First-principles data

AgF2H (P63/mmc) by PET-MAD-S 1.6 (machine-learned potential) => atomic volume 14 Å³ per atom
cesium silver cerium chloride CsAg2CeCl6 (R3) by MACE-MPA-0 (machine-learned potential) => atomic volume 31 Å³ per atom
chalcopyrite zinc germanium arsenide (I-42d), +2.4% biaxial strain in the (001) plane by HSE06 => atomic volume 23 Å³ per atom [expt.: unstrained ZnGeAs2 (I-42d): volume 22.40 Å³/atom (diffraction)]
Mg3Hf3Cu3Zn2In (Imm2) by r2SCAN => atomic volume 17 Å³ per atom